Computed values

orthorhombic Ag3In3Sn2 [Pmm2, no. 25], external pressure of 2 GPa
functional: TPSS
density of states N(E) averaged over approximately EF ± 0.2 eV: 0.359 states/eV per atom

δ-tungsten carbide
functional: GGA-PBE
a-axis length: 2.922 angstrom
lattice parameter c: 2.848 angstrom
density: 15.44 g cm⁻³
mean NN distance: 2.208 angstrom
shortest C nearest-neighbour distance: 2.208 angstrom
d_max from C to its first coordination shell: 2.208 angstrom
experiment: a = 2.906, c = 2.837 Å (hexagonal WC, ceramic, X-ray diffraction), density = 15.8 g/cm³ (297 K, approximate)

tetragonal BaSrHf2O6 [P4/mmm, no. 123], -0.8% biaxial strain parallel to (001)
functional: MACE-MPA-0 (machine-learned potential)
V/N: 14.4 Å3/atom

alpha-zirconium monosilicide
functional: r²SCAN
E_f: -0.98 eV/atom
experiment: formation enthalpy = -35 kcal/mol (B27 orthorhombic)

cubic silver fluorosilicate [Fm-3m, no. 225]
functional: SevenNet-0 (machine-learned potential)
V/N: 13.6 Å3/atom

MnFeCoPt [Pmm2]
functional: RPBE
remark: doubtful: it includes the strain energy of another functional's geometry
E_f: -0.09 eV/atom

monoclinic W3HfSi5 [Cm, no. 8]
functional: r²SCAN
E_f: -0.20 eV/atom

rhombohedral Si3GeO8 [R-3, no. 148], -1.5% biaxial strain parallel to (0001)
functional: rev-vdW-DF2
directionally averaged hole effective mass (harmonic mean): 1.248 m_e

cubic potassium hexabromotellurate [Fm-3m, no. 225], external pressure of 2 GPa
functional: LDA
directionally averaged hole effective mass (harmonic mean): 0.987 m_e

SnGeS2Se2, two-dimensional (2D) nanosheet, uniaxially strained by +2% along a shortest lattice vector, transverse dimensions unchanged
functional: r²SCAN
ionization potential: 6.33 eV

hexagonal ZrCo6Ge6 [P6/mmm, no. 191], -1.5% biaxial strain parallel to (0001)
functional: GGA-PBE
relative change in the (0001) interplanar spacing: 0.817 %

YAlN2 [P3m1]
functional: HSEsol
theoretical bandgap: 2.88 eV